DFT results

1. CoCu3Al3 (space group R3m, rhombohedral): LDA (remark: doubtful: it includes the strain energy of another functional's geometry) formation energy -0.12 eV/atom
2. ZnTiO3 (space group C2/m, monoclinic): PBE (remark: doubtful) hole mass (harmonic mean over directions) 2.367 m_e
3. LiAsI4 (space group C2/m, monoclinic): r²SCAN+D3(BJ) electron effective mass 0.46 m_e
4. WMo6 (space group Fmmm, orthorhombic): PBEsol lattice constant a 3.132 Å, lattice constant b 4.433 Å, lattice constant c 31.06 Å, density 11.70 g/cm³, mean distance to the nearest neighbour 2.712 Å
5. cubic perovskite YAlO3 (space group Pm-3m): LDA formation energy -3.61 eV/atom [experiment: YAlO3 (perovskite, Pnma): formation enthalpy -1813.4 kJ/mol, or -3.7589 eV/atom (298 K)]
6. ordered In0.5Al0.5P0.5Sb0.5 (space group Pmm2, orthorhombic): PBE density of states within about 0.2 eV of the Fermi level 0.365 states/eV per atom, mean Fermi velocity 9.422 10⁵ m/s
7. GaB4P5 (space group Cm, monoclinic), (001) biaxial strain, ε = +2.4%: PBEsol hole mass (harmonic mean over directions) 0.316 m_e, energy relative to the unstrained cell 14.77 meV/atom, mean in-plane stress, positive in tension 7.402 GPa
8. Mn3InC (space group Pm-3m, cubic): PBEsol calculated band gap 0.00 eV
9. Pb2SnTiO6 (space group P4mm, tetragonal), (001) biaxial strain, ε = -3%: PBE energy relative to the unstrained cell -1.083 meV/atom, mean in-plane stress, positive in tension -0.041 GPa
10. HfTiS4 (space group P-4m2): PBEsol formation energy -1.19 eV/atom
11. Mg2CdZn3O6 (space group P3m1, trigonal), (0001) biaxial strain, ε = +2%: HSE06@PBE calculated smallest direct gap 1.950 eV
12. Li2PbNAs (space group P4/mmm, tetragonal), (001) biaxial strain, ε = -1%: LDA density of states within about 0.2 eV of the Fermi level 0.481 states/eV per atom, energy relative to the unstrained cell 1.676 meV/atom, mean in-plane stress, positive in tension -1.776 GPa
13. B2 VRu (space group Pm-3m, cubic), (001) biaxial strain, ε = +2%: PBE density of states within about 0.2 eV of the Fermi level 1.688 states/eV per atom, mean Fermi velocity 2.818 10⁵ m/s, energy relative to the unstrained cell 8.942 meV/atom, mean in-plane stress, positive in tension 4.705 GPa
14. Zr3Ge3N8 (space group C2, monoclinic): PBE calculated band gap 1.66 eV
15. In2Ge2O7 (space group Fd-3m, cubic), (001) biaxial strain, ε = -2%: LDA electron effective mass 0.23 m_e
16. ordered NbSe0.5Te1.5 (space group P3m1, trigonal): rev-vdW-DF2 lowest optical phonon at the zone centre (negative if imaginary) 16.72 cm⁻¹
17. Mg4ZnO5 (space group C2/m): PBE calculated band gap 3.31 eV
18. ordered Ga0.5Al0.5P0.375As0.625 (space group Pm, monoclinic), [010] axis strained by +1.6%, remaining dimensions unchanged: PET-OMat-S (machine-learned potential) energy relative to the unstrained cell 2.219 meV/atom, uniaxial stress, positive in tension 1.946 GPa
19. HoB2 (space group P6/mmm, hexagonal): r2SCAN mean Fermi velocity 5.830 10⁵ m/s, largest spin moment on one atom 3.965 μB
20. chalcopyrite MgSiP2: PBEsol volume 20.7 Å³/atom [experiment: volume 20.65 Å³/atom (diffraction)]
21. InAlPBi (space group Pmm2): PBE formation energy -0.09 eV/atom
22. TaS2, 2D slab: SevenNet-l3i5 (machine-learned potential) mean in-plane Young's modulus of the sheet 62.81 N/m
23. ordered WS0.25Se1.75 (space group P3m1, trigonal), ε_[1-100] = +1.2%, uniaxial: PET-MAD-S 1.6+D3(BJ) (machine-learned potential) energy relative to the unstrained cell 1.763 meV/atom, uniaxial stress, positive in tension 2.246 GPa
24. cubic TaC: LDA density of states within about 0.2 eV of the Fermi level 0.305 states/eV per atom, mean Fermi velocity 9.843 10⁵ m/s
25. HfSeTe, 2D slab, using the MoSeTe cell parameters: HSE03 calculated band gap 0.00 eV
26. WAsI (space group Pm, monoclinic), -4.5% biaxial (001) strain at constant perpendicular cell length: vdW-DF-C09 density of states within about 0.4 eV of the Fermi level 0.473 states/eV per atom, energy relative to the unstrained cell 63.12 meV/atom, mean in-plane stress, positive in tension -11.14 GPa
27. PbTi2GeO6 (space group P4mm, tetragonal): WC calculated smallest direct gap 2.469 eV
28. TaW6 (space group Fmmm), -2% biaxial strain in the (010) plane: PBEsol density of states within about 0.2 eV of the Fermi level 0.400 states/eV per atom
29. ordered PbZr0.5Ti0.5O3 (space group Pmm2, orthorhombic), +1% biaxial (100) strain at constant perpendicular cell length: MACE-MPA-0 (machine-learned potential) (remark: doubtful: it relaxed to a cell whose proportions differ from the given one's by over 8%) energy relative to the unstrained cell 1.552 meV/atom, mean in-plane stress, positive in tension 1.635 GPa
30. PbH2 (space group P4_12_12, tetragonal): PBEsol electron effective mass 0.40 m_e
31. anti-CdI2-type Ti2O, (0001) biaxial strain, ε = +1%: GFN1-xTB (tight binding) density of states within about 0.2 eV of the Fermi level 2.068 states/eV per atom, mean Fermi velocity 0.819 10⁵ m/s, energy relative to the unstrained cell 2.302 meV/atom, mean in-plane stress, positive in tension 2.496 GPa
32. Ni2GeSi (space group Pmc21): PBEsol volume 12.5 Å³/atom